When GeS2 [Ibam] is calculated with PBEsol, the cell volume per atom is 27.5 A^3/atom. As measured, GeS2 (I-42d) has a volume of 22.88 Å³/atom (diffraction). When PdIrGe [P4/nmm] is calculated with SevenNet-0 (machine-learned potential), the cell volume per atom is 15.7 A^3/atom. We ran r²SCAN on Y2ScRh3Ni3In3 [Imm2] and found that its cell volume per atom is 17.0 A^3/atom. When AlInBeSe2S2 [C2] is calculated with MACE-MPA-0 (machine-learned potential), the cell volume per atom is 23.2 A^3/atom. When Cr2PtAu5 [I4/mmm] is calculated with HSE06, the cell volume per atom is 16.7 A^3/atom. When Na2Ca2SeTeF2 [P4mm] is calculated with r²SCAN, the cell volume per atom is 20.9 A^3/atom. When Zn2CdSe3 [Cc] is calculated with HSE12, the cell volume per atom is 24.8 A^3/atom. We ran B3LYP on SnMgO3 [Amm2] and found that its cell volume per atom is 17.0 A^3/atom. When CaY2InS [P4/mmm] is calculated with r²SCAN, the cell volume per atom is 28.1 A^3/atom. When RbK2TeH [P4/mmm] is calculated with PBEsol, the cell volume per atom is 31.1 A^3/atom. When GaAl3Cu2O8 [R-3m] is calculated with MACE-MPA-0 (machine-learned potential), the cell volume per atom is 10.0 A^3/atom. We ran PBEsol on Al2InNAs2 [P3m1] (under biaxial strain of -1% in the (0001) plane) and found that its cell volume per atom is 19.8 A^3/atom.